orthorhombic KCu₂TaSe₄ in Ama2, +2% biaxial strain in the (010) plane by PET-MAD-S 1.6 (machine-learned potential) → volume per atom 26.8 Å^3/atom [experiment: unstrained KCu2TaSe4 (Ama2): volume = 25.52 Å³/atom (diffraction)]
tetragonal ordered Sn₀.₅Ge₀.₅N in I4̄2d, at 6 GPa by PBE → volume per atom 14.0 Å^3/atom
rhombohedral Ti₄CrFe₂Co in R3m by SevenNet-0 (machine-learned potential) → volume per atom 13.2 Å^3/atom
trigonal ordered In₀.₅Sc₀.₅N in P3m1 by PBE → volume per atom 15.2 Å^3/atom
Al by PBEsol → volume per atom 16.2 Å^3/atom [experiment: volume = 16.41 Å³/atom (diffraction)]
KLuIrO4 in I4mm by SevenNet-l3i5 (machine-learned potential) → volume per atom 13.3 Å^3/atom
B1 InN, started as Pmmn by PBE → volume per atom 13.0 Å^3/atom [experiment: InN (P63mc): volume = 15.39 Å³/atom (diffraction)]
monoclinic ordered Mg₀.₂₅Hg₀.₂₅Zn₀.₅O in Cm by PBEsol → volume per atom 13.1 Å^3/atom
monoclinic Hf₂TiTaO₈ in P2 by CHGNet 0.3.0 (machine-learned potential) → volume per atom 13.5 Å^3/atom
hexagonal LuH₃O₃ in P6₃ by TPSS (remark: doubtful: the cell may not be fully relaxed) → volume per atom 7.7 Å^3/atom
TiO2 in P42/nmc by PET-OMAD-S+D3(BJ) (machine-learned potential) → volume per atom 9.4 Å^3/atom [experiment: TiO2 (P42/mnm): volume = 10.41 Å³/atom (diffraction)]
rhombohedral BiAlO₃ by PBEsol → volume per atom 11.0 Å^3/atom
orthorhombic TiVSi₄ in F222, +2% biaxial strain in the (100) plane by PET-OMAD-S (machine-learned potential) → volume per atom 13.6 Å^3/atom
rhombohedral YScAl₂N₄ in R3̄m by PET-MAD-S 1.6 (machine-learned potential) → volume per atom 10.6 Å^3/atom
monoclinic Sn₂O₃ in P2₁/c by LAK → volume per atom 14.4 Å^3/atom
CsCl-type MgSc by WC → volume per atom 22.8 Å^3/atom